Relaxed structures from a DFT study of N on O's site in SrBi2Ta2O9 (Cmc21)

They can include metastable forms and reference structures, such as a clean host or a free molecule. Learned potentials proposed many of the starting structures, and made any amorphous part.

A periodic cell (Bi16NO71Sr8Ta16, charge +4, atomic moments summing to 0.8 μB), relaxed in r2SCAN with forces of up to 0.41 eV/Å left:
112
Lattice="0 0 -11.1166 0 11.1055 -5.5583 12.5713 -2.7764 0" pbc="T T T"
O 3.758 10.154 -16.096
O 1.763 8.355 -15.446
O 10.384 8.358 -15.444
O 6.329 8.403 -15.152
O 8.605 4.493 -14.169
O 12.569 3.979 -14.106
O 3.972 7.283 -14.056
Ta 10.466 4.161 -14.026
Ta 2.116 6.978 -13.976
Sr 12.476 6.861 -13.948
Bi 5.06 4.013 -13.565
Bi 7.597 6.759 -13.501
Bi 5.091 9.504 -13.541
O 10.528 2.748 -12.673
O 1.687 2.774 -12.659
O 1.697 8.342 -12.65
O 10.52 8.289 -12.687
O 10.811 5.514 -12.641
O 2.038 5.551 -12.639
O 6.422 2.732 -12.42
O 6.29 5.468 -12.336
O 6.363 8.239 -12.321
O 8.594 1.07 -11.39
O 3.976 3.833 -11.447
Sr 12.472 -1.299 -11.313
Ta 2.13 4.12 -11.283
O 8.59 6.574 -11.326
O 3.952 9.332 -11.32
Ta 10.432 1.393 -11.22
Sr 12.536 4.127 -11.239
O 0.006 4.309 -11.182
Ta 10.449 6.923 -11.23
O 12.55 7.139 -11.234
Ta 2.103 9.68 -11.203
Bi 5.186 1.544 -11.011
Bi 7.513 -1.254 -10.865
Bi 7.543 4.35 -10.761
Bi 5.027 7.105 -10.818
O 1.888 2.674 -9.877
O 10.456 2.816 -9.87
O 2.122 5.501 -9.866
O 10.822 5.555 -9.864
O 1.704 8.303 -9.882
O 10.457 8.343 -9.882
N 2.966 -0.189 -9.752
O 10.775 -0.001 -9.837
O 6.336 0.117 -9.66
O 6.247 2.858 -9.576
O 6.318 8.414 -9.6
O 6.248 5.634 -9.529
O 3.658 0.724 -9.046
O 0.065 1.044 -8.688
Sr 12.507 6.953 -8.561
O 3.947 7.31 -8.604
Sr 12.491 1.48 -8.483
O 8.603 4.584 -8.468
O 0.02 6.751 -8.478
Ta 2.119 6.875 -8.525
Ta 10.331 -1.372 -8.449
O 8.529 -1.066 -8.411
Ta 10.443 4.213 -8.427
Ta 1.834 1.473 -8.338
Bi 5.128 9.604 -8.226
Bi 7.499 1.275 -8.07
Bi 5.083 4.15 -8.008
Bi 7.511 6.829 -8.021
O 10.928 -0.061 -7.099
O 2.01 0.018 -7.066
O 10.503 2.742 -7.117
O 1.66 2.795 -7.099
O 2.108 5.558 -7.08
O 10.904 5.576 -7.052
O 10.52 8.297 -7.091
O 1.765 8.352 -7.103
O 6.252 2.712 -6.851
O 6.267 -0.04 -6.821
O 6.226 5.532 -6.779
O 6.231 8.329 -6.785
O 8.622 0.995 -5.776
O 3.935 3.778 -5.797
O 8.54 6.613 -5.778
Ta 1.864 9.63 -5.79
Ta 10.466 1.346 -5.689
Sr 12.514 4.085 -5.672
O 0.024 4.371 -5.687
Ta 10.349 6.933 -5.661
Sr 12.517 -1.424 -5.561
Ta 2.104 4.212 -5.609
O 0.071 10.07 -5.546
Bi 7.57 -1.17 -5.328
Bi 5.031 1.596 -5.225
Bi 7.58 4.279 -5.196
Bi 5.103 7.014 -5.169
O 10.474 2.781 -4.351
O 2.109 -0.029 -4.265
O 10.834 -0.001 -4.297
O 1.738 2.769 -4.313
O 2.144 5.58 -4.293
O 10.839 5.58 -4.328
O 6.261 0.038 -4.034
O 6.341 2.834 -4.049
O 6.29 5.617 -4.03
O 3.971 1.757 -2.967
Ta 10.433 -1.371 -2.882
O 8.588 -1.043 -2.949
O 0.005 1.156 -2.93
Ta 2.116 1.409 -2.9
Sr 12.542 1.407 -2.897
Bi 7.644 1.204 -2.503
O 10.823 0.002 -1.528
O 2.126 0.034 -1.435
O 6.293 -0.058 -1.303

A periodic cell (Bi16NO71Sr8Ta16, charge -1), relaxed in r2SCAN with forces of up to 0.29 eV/Å left:
112
Lattice="0 0 -11.1166 0 11.1055 -5.5583 12.5713 -2.7764 0" pbc="T T T"
O 10.379 8.424 -15.556
O 1.709 8.396 -15.395
O 6.311 8.416 -15.104
O 8.622 4.552 -14.096
O 0.002 6.707 -14.084
O 3.954 7.327 -14.09
Ta 10.464 4.178 -14.01
Ta 2.111 6.955 -14.009
Sr 0 9.686 -13.973
Bi 5.031 3.979 -13.524
Bi 7.547 6.758 -13.531
Bi 5.029 9.529 -13.525
O 10.448 2.679 -12.772
O 2.121 5.453 -12.775
O 10.382 8.207 -12.768
O 1.7 2.712 -12.614
O 10.874 5.484 -12.606
O 1.699 8.258 -12.605
O 6.298 2.693 -12.327
O 6.272 5.459 -12.333
O 6.303 8.228 -12.327
O 8.614 1.021 -11.321
O 12.569 1.647 -11.327
O 3.952 3.79 -11.335
O 8.622 6.541 -11.308
O 3.95 9.317 -11.31
O 0.001 9.984 -11.334
Sr 12.568 -1.381 -11.212
Ta 10.469 1.383 -11.225
Ta 2.101 4.16 -11.227
Sr 0.001 6.935 -11.199
Ta 10.462 6.931 -11.232
Ta 2.106 9.712 -11.235
Bi 7.524 4.323 -10.758
Bi 7.593 -1.191 -10.685
Bi 4.962 1.57 -10.672
Bi 5.03 7.113 -10.745
O 2.203 0.099 -10.006
O 10.452 2.882 -9.987
O 2.118 5.659 -9.99
O 10.463 8.423 -9.982
O 10.862 0.081 -9.851
O 1.71 2.86 -9.85
O 10.888 5.618 -9.833
O 1.682 8.396 -9.834
O 6.292 2.876 -9.553
O 6.27 5.644 -9.559
O 6.303 8.421 -9.553
O 6.255 0.092 -9.537
O 8.629 -0.927 -8.592
O 3.944 1.838 -8.594
O 3.941 7.323 -8.557
N 0.001 1.156 -8.522
Ta 10.476 4.182 -8.451
O 8.63 4.548 -8.542
O 0 6.675 -8.532
Ta 2.096 6.96 -8.452
Ta 10.555 -1.404 -8.446
Ta 2.002 1.371 -8.449
Sr 0.001 4.151 -8.413
Sr 0.001 9.739 -8.421
Bi 7.576 1.168 -7.975
Bi 4.99 3.93 -7.977
Bi 7.532 6.749 -7.976
Bi 5.05 9.555 -7.953
O 2.189 -0.126 -7.215
O 10.448 2.68 -7.202
O 2.124 5.456 -7.204
O 10.463 8.227 -7.21
O 10.896 5.49 -7.057
O 1.681 8.265 -7.056
O 10.833 -0.059 -7.035
O 1.744 2.717 -7.034
O 6.281 -0.106 -6.77
O 6.287 2.675 -6.764
O 6.272 5.453 -6.762
O 6.292 8.204 -6.785
O -0.001 4.405 -5.752
O 8.63 6.53 -5.785
O 3.949 9.31 -5.791
O 8.611 1.018 -5.75
Ta 10.462 1.379 -5.674
O 3.96 3.792 -5.735
Ta 2.113 4.156 -5.673
Ta 10.466 6.935 -5.673
Ta 2.11 9.714 -5.674
O 0.006 9.985 -5.722
Sr 0.001 1.401 -5.636
Sr 0.003 6.93 -5.636
Bi 7.544 -1.219 -5.184
Bi 5.037 1.555 -5.198
Bi 7.526 4.323 -5.216
Bi 5.056 7.106 -5.21
O 2.113 0.099 -4.427
O 10.463 2.875 -4.42
O 2.11 5.656 -4.423
O 10.872 0.066 -4.272
O 1.697 2.845 -4.269
O 10.872 5.616 -4.279
O 6.272 0.09 -4
O 6.294 2.862 -3.995
O 6.286 5.641 -3.996
O 8.623 -1.018 -2.999
O 0.002 1.148 -2.965
O 3.949 1.77 -2.987
Ta 10.469 -1.371 -2.894
Ta 2.103 1.407 -2.894
Sr 12.57 1.409 -2.865
Bi 7.523 1.217 -2.384
O 2.118 -0.106 -1.659
O 10.864 -0.061 -1.499
O 6.285 -0.113 -1.217

A periodic cell (Bi16NO71Sr8Ta16, charge +1), relaxed in r2SCAN with forces of up to 0.32 eV/Å left:
112
Lattice="0 0 -11.1166 0 11.1055 -5.5583 12.5713 -2.7764 0" pbc="T T T"
O 1.713 8.395 -15.391
O 10.747 8.398 -15.379
O 6.313 8.435 -15.106
O 8.643 4.545 -14.097
O 0.049 6.683 -14.118
O 3.96 7.36 -14.069
Ta 10.483 4.196 -13.998
Ta 2.104 6.988 -13.965
Sr 0.013 9.75 -13.948
Bi 5.033 4.035 -13.538
Bi 7.551 6.776 -13.543
Bi 5.026 9.522 -13.505
O 2.116 5.426 -12.817
O 10.517 2.734 -12.704
O 10.419 8.287 -12.661
O 1.718 2.71 -12.632
O 10.907 5.518 -12.615
O 1.698 8.239 -12.575
O 6.314 2.697 -12.381
O 6.289 5.472 -12.334
O 6.325 8.242 -12.313
O 8.597 1.056 -11.368
O 3.998 3.832 -11.376
O 0.017 4.363 -11.25
O 8.633 6.539 -11.311
O 3.973 9.297 -11.294
O 0.032 9.966 -11.316
Sr 0.011 1.408 -11.213
Ta 10.438 1.384 -11.222
Ta 2.138 4.132 -11.245
Sr 12.562 4.136 -11.186
Ta 10.468 6.925 -11.217
Ta 2.127 9.708 -11.21
Bi 7.527 -1.211 -10.77
Bi 5.099 1.584 -10.845
Bi 5.05 7.096 -10.76
Bi 7.578 4.362 -10.745
O 2.098 0.071 -10.055
O 2.117 5.668 -10.034
O 1.863 2.814 -9.87
O 10.457 2.838 -9.916
O 10.474 8.36 -9.875
O 10.789 0.04 -9.849
O 10.885 5.589 -9.837
O 1.725 8.393 -9.81
O 6.271 0.109 -9.578
O 6.334 2.857 -9.578
O 6.312 5.665 -9.557
O 6.318 8.406 -9.539
Ta 2.253 1.246 -8.564
O 8.601 -1.052 -8.546
Sr 12.514 1.417 -8.504
O 4.04 1.815 -8.458
O 12.566 3.944 -8.511
O 8.619 4.546 -8.549
Ta 2.115 6.907 -8.485
O 3.957 7.285 -8.524
Ta 10.442 -1.337 -8.396
Ta 10.467 4.192 -8.433
Sr 12.566 6.942 -8.426
N 0.142 1.364 -8.275
Bi 7.492 1.246 -8.011
Bi 4.996 3.972 -7.999
Bi 7.525 6.772 -7.967
Bi 5.03 9.55 -7.991
O 1.039 2.296 -7.398
O 2.302 -0.205 -7.276
O 2.083 5.323 -7.302
O 10.473 2.738 -7.129
O 10.436 8.33 -7.071
O 10.784 0.001 -7.028
O 10.823 5.545 -7.039
O 1.724 8.183 -7.037
O 6.272 -0.075 -6.773
O 6.297 2.712 -6.791
O 6.309 8.267 -6.767
O 6.256 5.482 -6.744
O 3.752 3.557 -6.017
O 3.963 9.323 -5.779
O 0.036 9.936 -5.821
O 8.569 1.086 -5.683
O 0.046 4.412 -5.744
Ta 2.1 9.634 -5.742
Ta 10.398 1.393 -5.644
Sr 12.515 4.183 -5.649
Ta 2.019 4.254 -5.615
O 8.649 6.651 -5.647
Ta 10.496 6.957 -5.63
Sr 12.458 -1.433 -5.529
Bi 7.521 -1.215 -5.195
Bi 5.019 1.556 -5.229
Bi 7.533 4.353 -5.201
Bi 5.037 7.149 -5.192
O 2.116 0.119 -4.46
O 2.278 5.677 -4.467
O 10.495 2.862 -4.371
O 10.841 0.064 -4.262
O 1.675 2.824 -4.326
O 10.914 5.615 -4.259
O 6.247 0.071 -3.987
O 6.274 2.896 -4.043
O 6.276 5.658 -3.981
O 8.604 -1.008 -2.967
O 3.948 1.791 -3.011
O 12.568 -1.627 -2.923
Ta 10.445 -1.367 -2.852
Ta 2.113 1.4 -2.905
Sr 12.542 1.39 -2.825
Bi 7.538 1.217 -2.461
O 2.164 -0.142 -1.704
O 10.864 -0.022 -1.497
O 6.255 -0.059 -1.222

A periodic cell (Bi16NO71Sr8Ta16, charge +1, atomic moments summing to 1.4 μB), relaxed in r2SCAN with forces of up to 0.54 eV/Å left:
112
Lattice="0 0 -11.1166 0 11.1055 -5.5583 12.5713 -2.7764 0" pbc="T T T"
O 10.505 8.405 -15.483
O 1.708 8.365 -15.399
O 6.287 8.419 -15.125
O 12.569 3.924 -14.081
O 8.617 4.541 -14.099
O 3.952 7.306 -14.103
Ta 10.461 4.168 -14.004
Ta 2.107 6.943 -14.004
Sr -0.001 9.632 -13.984
Bi 5.04 4.006 -13.545
Bi 7.531 6.774 -13.543
Bi 5.032 9.546 -13.541
O 10.502 8.254 -12.756
O 10.466 2.682 -12.729
O 2.098 5.457 -12.731
O 1.713 2.721 -12.619
O 10.869 5.486 -12.616
O 1.702 8.262 -12.617
O 6.323 2.701 -12.349
O 6.27 5.473 -12.334
O 6.296 8.244 -12.339
O 8.618 1 -11.328
Sr 0 1.376 -11.306
O 12.569 1.592 -11.269
O 3.954 3.793 -11.324
O 8.629 6.59 -11.347
O 3.943 9.346 -11.345
O 0.003 9.953 -11.308
Ta 10.461 1.368 -11.226
Ta 2.109 4.147 -11.225
Sr 0 6.913 -11.202
Ta 10.477 6.924 -11.225
Ta 2.097 9.698 -11.224
Bi 7.493 -1.217 -10.801
Bi 5.072 1.58 -10.8
Bi 7.558 4.359 -10.761
Bi 5.034 7.119 -10.762
O 10.47 8.4 -9.954
O 2.081 0.077 -9.926
O 10.458 2.839 -9.945
O 2.104 5.617 -9.947
O 10.854 0.009 -9.823
O 1.718 2.786 -9.824
O 10.869 5.598 -9.847
O 1.702 8.376 -9.844
O 6.258 0.1 -9.582
O 6.326 2.887 -9.573
O 6.287 5.664 -9.559
O 6.293 8.431 -9.558
O 8.493 -1.035 -8.51
N 0.005 1.217 -8.499
O 4.081 1.764 -8.508
O 12.569 3.938 -8.514
O 8.622 4.562 -8.547
O 3.95 7.324 -8.544
Ta 10.312 -1.372 -8.446
Ta 2.265 1.406 -8.445
Sr -0.001 4.209 -8.436
Ta 10.464 4.177 -8.446
Ta 2.105 6.953 -8.446
Sr 0 9.723 -8.423
Bi 7.509 1.234 -7.986
Bi 5.065 4.027 -7.982
Bi 7.543 6.792 -7.981
Bi 5.016 9.548 -7.995
O 2.084 -0.077 -7.2
O 10.458 2.69 -7.183
O 2.106 5.463 -7.187
O 10.46 8.255 -7.168
O 10.873 -0.088 -7.079
O 1.698 2.687 -7.078
O 10.862 5.502 -7.051
O 1.706 8.275 -7.052
O 6.247 -0.072 -6.779
O 6.321 2.716 -6.772
O 6.282 5.488 -6.774
O 6.29 8.26 -6.782
O 8.627 0.992 -5.789
O 12.57 1.605 -5.759
O 3.945 3.781 -5.794
O 3.948 9.348 -5.76
Ta 10.469 1.371 -5.674
Ta 2.1 4.149 -5.674
O 8.621 6.589 -5.749
Ta 10.47 6.925 -5.669
Ta 2.101 9.701 -5.67
O 0.003 9.953 -5.736
Sr 0.001 1.377 -5.578
Sr -0.001 6.922 -5.649
Bi 7.527 -1.205 -5.214
Bi 5.04 1.576 -5.206
Bi 7.544 4.353 -5.198
Bi 5.023 7.119 -5.201
O 2.111 0.072 -4.398
O 10.456 2.833 -4.396
O 2.108 5.611 -4.4
O 10.868 0.041 -4.285
O 1.707 2.818 -4.285
O 10.863 5.587 -4.284
O 6.269 0.099 -4.004
O 6.311 2.874 -4
O 6.26 5.642 -3.997
O 8.609 -1.013 -2.991
O 3.965 1.768 -2.987
Ta 10.453 -1.374 -2.892
O 0.003 1.149 -2.944
Ta 2.122 1.402 -2.891
Sr 0 4.17 -2.867
Bi 7.548 1.221 -2.443
O 2.116 -0.077 -1.613
O 10.862 -0.055 -1.504
O 6.258 -0.071 -1.238

A periodic cell (Bi16NO71Sr8Ta16, charge +3), relaxed in r2SCAN with forces of up to 0.25 eV/Å left:
112
Lattice="0 0 -11.1166 0 11.1055 -5.5583 12.5713 -2.7764 0" pbc="T T T"
O 10.502 8.444 -15.623
O 1.688 8.352 -15.384
O 6.265 8.431 -15.17
O 12.558 3.915 -14.084
O 8.631 4.593 -14.116
O 3.948 7.287 -14.136
Ta 10.482 4.262 -14.009
Ta 2.107 6.945 -13.988
Sr 0.059 9.697 -13.974
Bi 5.084 4.041 -13.593
Bi 5.056 9.579 -13.596
Bi 7.548 6.801 -13.549
O 10.448 2.666 -12.843
O 10.551 8.321 -12.819
O 2.097 5.505 -12.653
O 1.772 2.752 -12.599
O 10.878 5.501 -12.593
O 1.72 8.293 -12.618
O 6.364 2.739 -12.36
O 6.291 8.266 -12.366
O 6.29 5.495 -12.342
O 8.615 1.038 -11.358
O 8.68 6.705 -11.441
Sr 0.05 1.364 -11.349
Ta 10.444 1.45 -11.342
O 12.559 1.588 -11.284
O 3.965 3.824 -11.259
O 12.562 7.166 -11.283
O 3.962 9.367 -11.317
Ta 2.129 4.147 -11.199
Sr 0.043 6.92 -11.187
Ta 2.132 9.705 -11.215
Ta 10.529 6.91 -11.137
Bi 7.381 -1.231 -10.924
Bi 5.094 1.591 -10.897
Bi 7.558 4.337 -10.779
Bi 5.048 7.11 -10.812
O 10.459 2.913 -10.048
O 10.511 8.464 -9.992
O 2.073 5.564 -9.86
O 1.84 0.052 -9.791
O 10.829 0.116 -9.82
O 1.67 2.728 -9.792
O 10.825 5.628 -9.781
O 1.72 8.354 -9.845
O 6.23 0.104 -9.632
O 6.328 2.885 -9.603
O 6.301 5.66 -9.572
O 6.297 8.422 -9.585
Ta 10.134 -1.307 -8.813
O 8.348 -1.113 -8.464
O 4.099 1.661 -8.477
O 12.558 3.96 -8.5
O 8.622 4.507 -8.524
O 3.969 7.302 -8.548
Ta 2.316 1.421 -8.418
Ta 10.453 4.087 -8.448
Sr 0.056 4.226 -8.446
Ta 2.126 6.971 -8.434
Sr 0.044 9.718 -8.407
Bi 5.022 9.55 -8.107
Bi 7.487 1.267 -8.031
Bi 5.111 4.092 -8.024
Bi 7.546 6.815 -8.003
N 11.617 -1.829 -7.525
O 10.482 2.497 -7.308
O 10.435 8.178 -7.251
O 11.017 -0.5 -7.141
O 2.049 -0.017 -7.117
O 1.677 2.693 -7.09
O 2.067 5.512 -7.117
O 10.831 5.387 -7.012
O 1.767 8.317 -7.04
O 6.237 -0.037 -6.799
O 6.331 2.729 -6.802
O 6.28 5.514 -6.804
O 6.271 8.301 -6.816
O 8.727 0.877 -5.903
O 12.534 1.548 -5.768
O 3.969 3.823 -5.821
O 8.615 6.58 -5.755
Ta 10.484 6.86 -5.762
O 12.552 7.145 -5.802
Ta 2.145 4.149 -5.669
Sr 0.067 6.925 -5.65
Ta 10.512 1.428 -5.596
O 3.943 9.404 -5.637
Ta 2.106 9.711 -5.625
Sr 0.161 1.384 -5.383
Bi 7.549 -1.213 -5.295
Bi 5.079 1.574 -5.245
Bi 7.556 4.404 -5.207
Bi 4.971 7.138 -5.198
O 10.384 2.912 -4.483
O 2.078 5.575 -4.354
O 2.123 0.024 -4.297
O 1.813 2.823 -4.25
O 10.891 5.642 -4.265
O 10.878 0.079 -4.242
O 6.286 0.083 -4.052
O 6.335 2.871 -4.011
O 6.228 5.639 -4.006
O 8.608 -1.012 -2.988
Ta 10.445 -1.37 -2.886
O 0.03 1.171 -2.862
O 4.039 1.73 -2.928
Ta 2.207 1.403 -2.837
Sr 0.071 4.158 -2.834
Bi 7.549 1.232 -2.504
O 10.841 -0.086 -1.466
O 2.152 0 -1.485
O 6.216 -0.028 -1.297

A periodic cell (Bi16NO71Sr8Ta16, atomic moments summing to 0.7 μB), relaxed in r2SCAN with forces of up to 0.29 eV/Å left:
112
Lattice="0 0 -11.1166 0 11.1055 -5.5583 12.5713 -2.7764 0" pbc="T T T"
O 10.525 8.414 -15.507
O 1.694 8.385 -15.396
O 6.296 8.425 -15.109
O 8.624 4.551 -14.106
O -0.001 6.695 -14.093
O 3.949 7.32 -14.099
Ta 10.467 4.174 -14.008
Ta 2.103 6.95 -14.007
Sr 0.001 9.682 -13.959
Bi 5.032 4.002 -13.534
Bi 7.545 6.769 -13.528
Bi 5.027 9.537 -13.523
O 10.464 2.674 -12.773
O 2.102 5.448 -12.776
O 10.348 8.208 -12.755
O 1.709 2.715 -12.612
O 10.87 5.479 -12.608
O 1.701 8.254 -12.607
O 6.302 2.692 -12.346
O 6.278 5.461 -12.334
O 6.301 8.235 -12.326
O 3.971 3.812 -11.351
O 8.598 1.027 -11.349
O 12.569 1.612 -11.281
O 8.617 6.538 -11.297
O 3.955 9.299 -11.297
O 0.003 9.978 -11.348
Sr 0 1.412 -11.21
Ta 10.449 1.375 -11.226
Ta 2.119 4.153 -11.226
Sr 0 6.92 -11.2
Ta 10.461 6.924 -11.225
Ta 2.113 9.7 -11.224
Bi 7.552 4.349 -10.753
Bi 7.531 -1.201 -10.75
Bi 5.027 1.582 -10.75
Bi 5.029 7.118 -10.742
O 2.055 0.088 -9.951
O 10.444 2.883 -9.991
O 2.122 5.662 -9.995
O 10.475 8.409 -9.966
O 10.799 0.069 -9.839
O 1.772 2.847 -9.839
O 10.892 5.61 -9.832
O 1.68 8.388 -9.831
O 6.25 0.097 -9.563
O 6.311 2.878 -9.564
O 6.281 5.648 -9.548
O 6.302 8.421 -9.542
O 8.567 -0.986 -8.558
O 4.003 1.799 -8.557
N 0.002 1.183 -8.472
Ta 10.471 4.175 -8.454
O 8.629 4.559 -8.542
O 0 6.685 -8.523
Ta 2.098 6.95 -8.454
O 3.944 7.325 -8.547
Ta 10.423 -1.393 -8.433
Ta 2.149 1.383 -8.431
Sr 0 4.16 -8.448
Sr 0.001 9.734 -8.421
Bi 7.542 1.201 -7.981
Bi 5.036 3.982 -7.981
Bi 7.539 6.772 -7.974
Bi 5.023 9.552 -7.974
O 2.232 -0.124 -7.198
O 10.456 2.663 -7.217
O 2.113 5.436 -7.22
O 10.446 8.24 -7.19
O 10.893 -0.095 -7.057
O 1.679 2.68 -7.055
O 10.874 5.486 -7.048
O 1.7 8.26 -7.049
O 6.263 -0.088 -6.774
O 6.311 2.695 -6.772
O 6.274 5.474 -6.764
O 6.291 8.244 -6.772
O 8.634 0.983 -5.794
O 12.57 1.626 -5.756
O 3.937 3.767 -5.791
O 8.631 6.58 -5.751
O 3.943 9.35 -5.758
O 0.003 9.966 -5.771
Ta 10.476 1.377 -5.676
Ta 2.095 4.155 -5.675
Ta 10.481 6.926 -5.675
Ta 2.092 9.703 -5.675
Sr 0 1.377 -5.598
Sr 0.001 6.928 -5.644
Bi 7.536 -1.211 -5.193
Bi 5.035 1.573 -5.206
Bi 7.544 4.349 -5.202
Bi 5.031 7.119 -5.197
O 2.104 0.082 -4.41
O 10.449 2.862 -4.43
O 2.119 5.641 -4.432
O 10.873 0.057 -4.278
O 1.698 2.835 -4.278
O 10.882 5.607 -4.28
O 6.265 0.093 -4.002
O 6.303 2.877 -4.006
O 6.278 5.656 -3.996
O 8.619 -1.01 -2.998
O 0.002 1.151 -2.95
O 3.953 1.775 -2.995
Ta 10.464 -1.372 -2.887
Ta 2.111 1.406 -2.888
Sr -0.001 4.171 -2.851
Bi 7.538 1.224 -2.418
O 2.132 -0.091 -1.635
O 10.862 -0.06 -1.496
O 6.265 -0.085 -1.226

A periodic cell (Bi16NO71Sr8Ta16, charge +2, atomic moments summing to 0.7 μB), relaxed in r2SCAN with forces of up to 0.31 eV/Å left:
112
Lattice="0 0 -11.1166 0 11.1055 -5.5583 12.5713 -2.7764 0" pbc="T T T"
O 1.74 8.413 -15.369
O 10.665 8.392 -15.374
O 6.307 8.427 -15.118
O 8.64 4.52 -14.091
O 0.058 6.698 -14.101
Ta 10.476 4.185 -13.988
Sr 12.564 6.926 -13.969
O 3.969 7.362 -14.045
Ta 2.113 6.998 -13.939
Bi 7.536 6.782 -13.562
Bi 5.047 4.034 -13.544
Bi 5.022 9.532 -13.519
O 2.117 5.434 -12.782
O 10.524 2.741 -12.656
O 10.512 8.318 -12.663
O 1.735 2.7 -12.596
O 10.902 5.526 -12.616
O 1.697 8.261 -12.567
O 6.346 2.717 -12.384
O 6.281 5.491 -12.331
O 6.323 8.256 -12.325
O 8.614 1.039 -11.326
Sr -0.001 1.389 -11.259
O 3.993 3.831 -11.35
O 8.638 6.591 -11.337
O 3.967 9.339 -11.328
O 0.036 9.975 -11.295
Ta 10.445 1.379 -11.204
Ta 2.138 4.136 -11.229
Sr 12.564 4.141 -11.183
O 0.025 4.35 -11.232
Ta 10.474 6.928 -11.213
Ta 2.119 9.727 -11.205
Bi 5.127 1.578 -10.878
Bi 7.501 -1.223 -10.816
Bi 7.579 4.366 -10.767
Bi 5.055 7.102 -10.782
O 2.246 0.105 -10.106
O 2.113 5.668 -10.012
O 10.478 2.804 -9.863
O 10.479 8.368 -9.868
O 10.847 0.002 -9.812
O 1.847 2.82 -9.796
O 10.866 5.59 -9.842
O 1.752 8.418 -9.803
O 6.275 0.11 -9.6
O 6.354 2.867 -9.589
O 6.307 5.666 -9.566
O 6.316 8.406 -9.555
Ta 2.364 1.241 -8.617
O 8.522 -1.078 -8.508
Sr 12.489 1.498 -8.481
O 4.131 1.753 -8.478
O 8.618 4.546 -8.542
O -0.001 6.755 -8.519
Ta 2.12 6.916 -8.479
O 3.961 7.295 -8.508
Ta 10.336 -1.337 -8.402
Ta 10.461 4.206 -8.42
Sr 12.563 6.944 -8.413
N 0.144 1.336 -8.33
Bi 7.467 1.27 -8.039
Bi 5.028 4.011 -8.014
Bi 7.524 6.788 -7.986
Bi 5.02 9.539 -8.004
O 0.9 2.159 -7.508
O 2.239 -0.154 -7.292
O 2.077 5.344 -7.282
O 10.501 2.766 -7.09
O 10.46 8.326 -7.062
O 10.779 -0.006 -7.04
O 10.84 5.56 -7.035
O 1.706 8.186 -7.028
O 6.262 -0.057 -6.777
O 6.297 2.727 -6.794
O 6.254 5.484 -6.764
O 6.309 8.268 -6.777
O 3.73 3.544 -6.054
O 0.076 4.366 -5.768
O 3.97 9.29 -5.811
O 8.573 1.097 -5.672
O 8.633 6.645 -5.659
Ta 2.108 9.619 -5.745
O 0.052 9.954 -5.744
Ta 10.395 1.384 -5.642
Sr 12.511 4.174 -5.637
Ta 2.04 4.281 -5.585
Ta 10.471 6.953 -5.621
Sr 12.446 -1.418 -5.449
Bi 7.509 -1.218 -5.22
Bi 5.027 1.543 -5.243
Bi 7.53 4.345 -5.208
Bi 5.028 7.152 -5.199
O 2.12 0.153 -4.469
O 2.295 5.705 -4.443
O 1.699 2.847 -4.3
O 10.532 2.828 -4.334
O 10.892 5.595 -4.261
O 10.832 0.061 -4.249
O 6.257 0.078 -3.999
O 6.277 2.884 -4.044
O 6.266 5.64 -3.986
O 3.965 1.782 -2.982
O 8.592 -1.017 -2.948
O 0.001 1.166 -2.904
Ta 2.131 1.401 -2.888
Ta 10.429 -1.368 -2.841
Sr 12.539 1.391 -2.806
Bi 7.541 1.215 -2.487
O 2.151 -0.158 -1.717
O 10.855 -0.023 -1.481
O 6.257 -0.055 -1.238
